Simulation summary

| Crystal | Symmetry | Case | Theory | Computed VBM–CBM gap [eV] | experiment |
|---|---|---|---|---|---|
| Si5C4Ge | I-4 | under biaxial strain of +1% in the (001) plane | rSCAN | 1.12 | - |
| Cu2AuIn2 | P3m1 | +2% biaxial strain in the (10-10) plane | DFT (LDA) | 0.00 | - |
| NbTaCN | P-6 | +2% uniaxial deformation along [0001] | rev-vdW-DF2 | 0.00 | - |
| NiCoWMn | Fmmm | +1.5% equibiaxial strain in (001), other strain components zero | DFT (LDA) | 0.00 | - |
| Cd3Te3O10 | P2_1 | - | HSE06@PBE | 3.44 | - |
| WMoS2Se2 | Cm | +1.6% uniaxial strain along [010] | GFN1-xTB (tight binding) | 1.22 | WMoS2Se2 (alloy, P63/mmc): optical gap = 1.74 eV (nanostructure, UV-Vis absorbance) |
| VCa2N3 | C2/c | under biaxial strain of +1.5% in the (001) plane | hybrid DFT (HSE06) | 2.74 | - |
| GeSi2N4 | Cc | under uniaxial strain of -3% in the [001] direction, other dimensions fixed | HSE06@PBE | 5.00 | - |
| B2NAs | P3m1 | - | DFT (LDA) | 0.00 | - |
| GeSb2Se2Te2 | I-4m2 | - | WC | 0.00 | - |
| CuSb2GaTe5 | P3m1 | under biaxial strain of +3.6% in the (0001) plane | PBE+D3(BJ) | 0.00 | - |
| RuCo2Ni3Si3 | Amm2 | - | DFT (PBE) | 0.00 | - |